Calculated properties

Q: What does HSE06 give for Pb4Bi2S7 (space group No. 166)?
A: The theoretical E_g^dir is 1.01 eV.

Task: estimate the LDA result for NdPt3 (space group Pm-3m).
Answer: density 17.49 g/cc, ΔE vs. competing phases 63 meV per atom and density of states at the Fermi level 0.70 per eV per atom

Q: What does HSE06 give for Ba2La2Se5 (space group No. 63)?
A: The theoretical E_g is 2.2 eV.

Q: What does r²SCAN+rVV10 give for Pr2PdBi4 (space group No. 115)?
A: The heat of formation is -0.8 eV per atom.

Q: What does PBEsol give for skutterudite LaRu4Sb12?
A: The magnetization M is 0.0 μB/atom.

Q: What does r²SCAN+U give for K2Ni2TeO6 (space group No. 12)?
A: The bulk modulus K is 92 GPa.

Q: What does r²SCAN+rVV10 give for RbAuSe (space group No. 63)?
A: The bulk modulus K is 19 GPa.

Q: What does band alignment in G0W0 (on r²SCAN's bands) give for the (001) surface of Zr2Se3S3 (space group Pm) (remark: from the mean of two unlike faces)?
A: The ionisation potential of the most stable crystal face from one-shot GW is 6.26 eV and the G0W0 electron affinity is 4.68 eV.

Q: What does r2SCAN give for KRuP (space group P4/nmm)?
A: The density is 3.37 g/cc, the ΔE vs. competing phases is -58 meV per atom, the cohesive energy E_c is 4.18 eV per atom and the density of states at the Fermi level is 0.35 per eV per atom.

Q: What does HSEsol give for Cs16Hg7CdI8Br24 (space group Cm)?
A: The heat of formation is -1.4 eV per atom.

Task: estimate the r²SCAN+U result for Zn3Ni3(AsO4)4 (space group No. 14).
Answer: max. atomic moment 1.70 Bohr magnetons, magnetization 0.00 T and energy of the lowest non-ferromagnetic order relative to the ferromagnetic state -2 meV per magnetic atom

Q: What does r2SCAN give for KAg5Cd7 (space group Imm2)?
A: The density is 8.22 g/cc, the ΔE vs. competing phases is 21 meV per atom, the cohesive energy E_c is 1.81 eV per atom and the density of states at the Fermi level is 0.38 per eV per atom.

Q: What does r²SCANh give for Ag4Ir3W(SO4)8 (space group No. 2) (remark: the magnetic order is undecided)?
A: The magnetization M is 0.1 μB/atom.

Task: estimate the r2SCAN result for TiW8 (space group No. 148).
Answer: r.m.s. velocity on the Fermi surface 7.46 10⁵ m/s, plasma frequency ω_p along a 5.98 eV, unscreened plasma frequency along b 5.98 eV and ω_p,c 6.05 eV

Task: estimate the r2SCAN result for the La4Ir6O19 (110) surface (space group No. 197).
Answer: E_ads(H) from r2SCAN -1.65 eV, energy of adsorption of CH3 (r²SCAN meta-GGA) -0.49 eV and atomic hydrogen adsorption energy minus CH3 adsorption energy from the r²SCAN meta-GGA -1.16 eV

Q: What does r2SCAN give for the (001) surface of BaAl4S7 (space group Pmn21)?
A: The surface energy σ is 0.5 J m⁻².

Q: What does r²SCAN+rVV10 give for In4SbTe3 (space group No. 139)?
A: The bulk modulus K is 53 GPa.

Task: estimate the PBEsol result for SnV4O12 (space group No. 15).
Answer: heat of formation -2.2 eV per atom

Q: What does HSE06 give for CuBe31O32 (space group No. 42)?
A: The theoretical E_g is 3.5 eV.

Task: estimate the r2SCAN result for Mg8Cd8OTe8Se7 (space group No. 1).
Answer: high-frequency dielectric constant ε_∞ (r2SCAN) 5.92

Task: estimate the r2SCAN result for Sc32Mg16CO15 (space group No. 166) (without spin polarization).
Answer: atomic volume 17 Å³ per atom

Task: estimate the r²SCAN+U result for the NiGeO3 (0001) surface (space group No. 148).
Answer: ionization energy 5.8 eV

Q: What does HSE06 give for AgZn2InTe4 (space group No. 82)?
A: The atomic volume is 31 Å³ per atom.

Task: estimate the r²SCAN+rVV10 result for the NbSi (210) surface (space group No. 62).
Answer: workfunction 4.5 eV

Q: What does an optimally tuned hybrid (PBE-based, with a spin-orbit correction) give for AgAlTe2 (space group No. 122)?
A: The theoretical difference between the minimum direct gap and the fundamental gap with the optimally tuned hybrid functional is 0.00 eV.

Q: What does r2SCAN give for an isolated Rh solute atom in FeCo4Ga (space group No. 12)?
A: The rhodium heat of solution is -0.19 eV, the Rh solution enthalpy at saturation is 0.75 eV and the lattice volume change per dissolved rhodium atom is 4.1 Å^3.

Q: What does r²SCAN+rVV10 give for Sc5AsSe4 (space group No. 87)?
A: The atomic volume is 20 Å³ per atom.

Task: estimate the band alignment (HSE06, as a correction to r²SCAN+rVV10) result for the CuAl3As2Se2 (001) surface (space group No. 115).
Answer: lowest carrier injection barrier from CdTe calculated with the HSE06 hybrid functional -0.28 eV, E_v(CdTe) − E_v (HSE06, lowest-energy facet) -0.28 eV and conduction-band discontinuity with respect to CdTe (HSE06 hybrid functional, lowest-energy surface) 0.73 eV

Q: What does strained cells' stresses (r²SCAN+rVV10) give for PtGeSe (space group Pca21) (temperature: 300, carriers: electrons, doping: 19)?
A: The P-wave modulus (AMSET input) is 246 GPa.

Q: What does HSEsol give for Ca7TiSn4Se16 (space group C2/m)?
A: The atomic volume is 27 Å³ per atom.

Task: estimate the HSE06 result for α-CuInSe2.
Answer: theoretical E_g^dir 0.75 eV and theoretical band gap in the presence of spin-orbit coupling 0.67 eV
Experimentally, it has a band gap of 1.03 eV and a band gap of 1.01 eV (chalcopyrite, quoted experimental gap-composition relation).

Q: What does r²SCAN+rVV10 give for Ruddlesden-Popper Ba3Zr2S7 (space group No. 139)?
A: The density is 4.26 g/cc, the ΔE vs. competing phases is 7 meV per atom and the cohesive energy E_c is 5.55 eV per atom.